Calculated properties

Crystal  Symmetry  Case  Method  Remark  Result  expt.
rhombohedral Na1 S1 Sc1 Se1  R3m, rhombohedral  -  HSE06  -  computed electronic band gap 2.60 eV  -
AuBiS2  R-3m  +1.5% biaxial strain in the (0001) plane  r²SCAN  -  lattice parameter a 4.282 angstrom; lattice parameter c 22.03 angstrom; crystallographic density D_x 6.693 g/cm^3; average nearest-neighbour interatomic distance 2.413 angstrom; d_min(Bi–first shell) 2.842 angstrom; longest Bi bond length in the first coordination shell 2.842 angstrom  -
cubic Fe1 Mo1 V2  Fm-3m, cubic  keeping the V2CrFe lattice  r²SCAN  -  average nearest-neighbour interatomic distance 2.481 angstrom; mean Mo-site bond distance (CN = 8) 2.481 angstrom  -
tetragonal Co3 Cu2 W1  P4/mmm, tetragonal  -  PBEsol  -  density of states within about 0.4 eV of the Fermi energy 1.215 states/eV per atom; spin polarization near the Fermi level -32.86 %; maximum zone-centre vibrational frequency of the computational cell 277.1 cm⁻¹; highest spin moment of any atom 1.663 μ_B  -
monoclinic Nb5 Ti1  C2/m, monoclinic  -  RPA@r2SCAN  -  formation energy 0.02 eV atom⁻¹  -
spinel CdAl2O4  -  -  r²SCAN  -  lattice parameter a 8.376 angstrom; crystallographic density D_x 5.208 g/cm^3; average nearest-neighbour interatomic distance 1.964 angstrom; d_min(Al–first shell) 1.940 angstrom; longest Al bond length in the first coordination shell 1.940 angstrom  -
FePd7  Fm-3m  -  MACE-MPA-0 (machine-learned potential)  -  lowest ω_opt(Γ) (< 0 if imaginary) 62.01 cm⁻¹  -
rhombohedral Al1 Cl3  R-3, rhombohedral  at p = 6 GPa  HSE06+D3  -  cell volume per atom 19.0 Å^3/atom  Al1 Cl3 (C2/m) at ambient pressure: volume 22.09 Å³/atom (diffraction)
Cd4Hg3S6Se  R3m  at 4 GPa  r²SCAN  -  computed smallest valence-to-conduction band gap at the same k-point 0.247 eV  -
monoclinic Cl4 F2 Sr1 Zn2  C2/m, monoclinic  -  AM05  doubtful: it includes the strain energy of another functional's geometry  formation energy -1.98 eV atom⁻¹  -
cubic C2 Ga1 In1 Mn6  Fm-3m, cubic  -  HSE06  -  density of states within about 0.4 eV of the Fermi energy 0.179 states/eV per atom; spin polarization near the Fermi level 22.14 %; highest spin moment of any atom 3.882 μ_B; ΔH_mix relative to Mn3InC (Pm-3m) and Mn3GaC (Pm-3m) 1.411 meV atom⁻¹  -
cubic In1 Mn4 Nb1  F-43m, cubic  -  WC  -  net magnetic moment μ 1.36 Bohr magnetons per atom  -
TeO2  Fdd2  -  HSE06  -  computed smallest valence-to-conduction band gap at the same k-point 5.181 eV  TeO2 (alpha-TeO2 (paratellurite), P41212): smallest direct gap 3.79 eV (powder, diffuse reflectance spectroscopy)
rhombohedral Al1 O3 Y1  R-3, rhombohedral  -  r²SCAN  -  formation energy -3.46 eV atom⁻¹  Al1 O3 Y1 (perovskite, Pnma): formation enthalpy -1813.4 kJ/mol (298 K)
cubic ordered Ba0.5Sr0.5Mg2  F-43m, cubic  -  r²SCAN  -  incompressibility 25 GPa  -
trigonal Al1 As4 B1 Ga2  P3m1, trigonal  -  r2SCAN+SOC  doubtful: the gap is so narrow that the bands may be crossed or inverted  computed smallest valence-to-conduction band gap at the same k-point 0.103 eV  -
monoclinic Ag1 Ga1 S2  Cc, monoclinic  -  PET-OMAD-S (machine-learned potential)  -  incompressibility 69 GPa  Ag1 Ga1 S2 (I-42d): bulk modulus 72.2 GPa (average of published measurements)
Li2CdIn  F-43m  -  BEEF-vdW  -  density of states within about 0.2 eV of the Fermi energy 0.269 states/eV per atom; mean carrier speed at the Fermi energy 10.60 10⁵ m/s  -
delafossite PdCoO2  R-3m, rhombohedral  -  PET-OMAD-S (machine-learned potential)  -  elastic tensor component C44 53.24 GPa; VRH Poisson's ratio 0.329; polycrystalline P-wave velocity 6.455 km/s; polycrystalline transverse sound velocity 3.256 km/s; elastic Debye temperature θ_D 503.4 K  Debye temperature 340 K (in the basal plane, from in-plane resistivity)
orthorhombic Al1 B1 N1 Sb1  Pmm2, orthorhombic  -  PET-MAD-S 1.6 (machine-learned potential)  -  formation energy 0.01 eV atom⁻¹  -
TaFe4Pd  F-43m  -  MACE-MPA-0 (machine-learned potential)  -  lowest ω_opt(Γ) (< 0 if imaginary) 122.2 cm⁻¹  -
K2ZrRuO6  Amm2  -  MACE-MPA-0 (machine-learned potential)  -  lowest ω_opt(Γ) (< 0 if imaginary) 65.89 cm⁻¹  -
Pd4Se3S5  P3m1  -  HSE06+D3(BJ)  -  formation energy -0.33 eV atom⁻¹  -
monoclinic Ge2 Hg1 Te4 Zn1  C2/m, monoclinic  -  PET-OMat-S (machine-learned potential)  -  formation energy -0.09 eV atom⁻¹  -